Simulation summary

PBE run on Ge5Si3 [P3m1] finished: lattice constant a = 3.975 Å, lattice constant c = 13.06 Å, density = 4.156 g/cm³, mean distance to the nearest neighbour = 2.427 Å, mean distance from Ge to its 4 nearest neighbours = 2.444 Å
PBEsol run on dimanganese antimonide [P4/nmm, #129] (remark: not the ground state) finished: lattice constant a = 3.865 Å, lattice constant c = 6.222 Å, density = 8.275 g/cm³, mean distance to the nearest neighbour = 2.615 Å, shortest distance between two atoms = 2.597 Å [experiment: a = 4.078, c = 6.557 Å (tetragonal Cu2Sb-type), density = 6.99 g/cm³ (tetragonal)]
SCAN run on Sc3Al2N5 [Immm] (remark: doubtful: it includes the strain energy of another functional's geometry) finished: formation energy = -1.80 eV per atom
MACE-MPA-0 (machine-learned potential) run on ordered GaSe₀.₅S₀.₅, neutral Ga vacancy defect (next to 1 Ga, 2 S and 1 Se) in a sheet, relative to the pure elements, supercell of 36 atoms finished: formation energy = 2.18 eV
PBEsol run on BaAgNiP2 [I-4m2] finished: calculated band gap = 0.00 eV
vdW-DF2 run on ordered W₀.₅Mo₀.₅Te₂ [Cm, #8], 2D form, 1-layer-thick film finished: calculated band gap = 1.07 eV
r2SCAN run on As₂Ga₂In₃P₃ [Imm2, #44], neutral In vacancy defect (site 2 of 3), relative to the pure elements, supercell of 30 atoms finished: formation energy = 4.16 eV
PBEsol run on HfZr2N3 [P-6m2], W substituting for Hf, 25% W finished: lattice constant a = 3.124 Å, lattice constant c = 16.32 Å, mean distance from the doped site to its 6 nearest neighbours = 2.196 Å, change in volume per atom = -1.277 %
LDA run on CrSe₄Ta₃Te₄, 2D form (remark: not the ground state) finished: formation energy = -0.43 eV per atom
r2SCAN+SOC run on WB4 [Immm], under +1.5% of biaxial strain in the (001) plane finished: density of states within about 0.4 eV of the Fermi level = 0.098 states/eV per atom
r2SCAN run on Cd3ZnTe4 [Amm2], neutral Zn vacancy, 32-atom cell finished: mean outward shift of the defect site's first shell of neighbours = -0.077 Å, largest shift of a host atom = 0.143 Å
MACE-MPA-0+D3(BJ) (machine-learned potential) run on 4H-stannic sulfide [P6₃mc, #186], 2D form, 5-layer slab finished: cleavage energy = 0.38 J/m²
PBEsol run on bcc Fe [Im-3m] finished: lattice constant a = 2.791 Å, density = 8.531 g/cm³, mean distance to the nearest neighbour = 2.417 Å, shortest distance between two atoms = 2.417 Å [experiment: a = 2.866 Å (bcc, polycrystal, 298 K, high-purity vacuum-melted iron), density = 7.86 g/cm³ (bc cubic, 293 K)]
revTPSS run on AlN₃ScY [P1, #1], neutral Sc-on-Y antisite defect (site 2 of 2), 24-atom simulation cell finished: calculated widest gap near the Fermi level = 0.396 eV, calculated gap between filled and empty levels = 0.396 eV
PET-OMAD-S (machine-learned potential) run on In2GaAlSb4 [P3m1], Zn substituting for In (site 1 of 2), under -2.4% of biaxial strain in the (0001) plane (on the ordered crystal's own axes), 1 in 8 finished: substitution energy = 0.11 eV
PBEsol run on La3Sc [Imm2], (100) surface, 7.2 Å film finished: density of states within about 0.2 eV of the Fermi level = 1.718 states/eV per atom
PBEsol run on rock-salt YBi [Fm-3m], (001) surface, 12.7 Å film (remark: doubtful: it includes the strain energy of another functional's geometry) finished: surface energy = 0.59 J/m²
HSE06 run on Ag₂As₂CdHgS₆ [P1, #1] (remark: doubtful: it includes the strain energy of another functional's geometry) finished: energy of mixing from AgHgAsS3 and AgCdAsS3 in the Cc structure = -0.234 meV/atom
RPBE run on BaO₆PbTi₂ [I4mm, #107] finished: calculated band gap = 1.91 eV
PBE run on 2-MnP4 [P-1], (010) surface, 16.3 Å film (remark: doubtful) finished: surface energy = 0.86 J/m²
PBEsol run on LaTe, (001) film, about 10 Å thick finished: density of states within about 0.2 eV of the Fermi level = 0.543 states/eV per atom
PBE run on Ge₂PdPt(100) slab [Pmn2₁, #31], 7.4 Å thick layer finished: work function = 4.59 eV
PBEsol run on delta-Pd2Al3 [P-3m1], neutral Al-on-Pd antisite, 30-atom cell finished: mean outward shift of the defect site's first shell of neighbours = 0.051 Å, largest shift of a host atom = 0.180 Å
PET-OMat-S (machine-learned potential) run on Hf2Ni2Al [P4/mbm], (100) surface, 10.5 Å film finished: surface energy = 2.02 J/m²
PBEsol run on C₃Ta₂V [I4/mmm, #139] (remark: without LO-TO splitting) finished: highest zone-center phonon frequency = 769 cm⁻¹
PBE run on C₂SiTi(101̄0) slab [P6₃mc, #186], 13.8 Å thick layer finished: ionization potential = 3.31 eV
PBE run on cadmium silicon diarsenide, (112̄0) slab, thickness ≈ 8 Å, indices referred to the ordered cell, Sb substituted for the outermost As finished: mean distance to the nearest neighbour = 2.449 Å, height between the outermost atoms = 8.084 Å, distance from a replaced site to the nearest atom of the rest of the film = 2.502 Å
PBE0@PBE run on ordered Ga₀.₅Al₀.₅As, (112̄0) slab, film thickness ~10 Å, {110}-oriented with respect to the parent cubic axes, P in place of the outermost As finished: calculated band gap = 2.10 eV
PBE+D3(BJ) run on MoS₂Se₂Ta [P6̄m2, #187], neutral Se-on-Mo antisite defect, 24-atom simulation cell finished: density of states within about 0.4 eV of the Fermi level = 0.521 states/eV per atom
LDA run on Ir₃La [R3̄m, #166] finished: density of states within about 0.4 eV of the Fermi level = 0.883 states/eV per atom
PBE run on CdSe₃Zn₂ [P6₃mc, #186] finished: calculated smallest direct gap = 0.894 eV
PBE run on TaNbTe8 [P422], (100) surface, 19.9 Å film finished: calculated band gap = 0.00 eV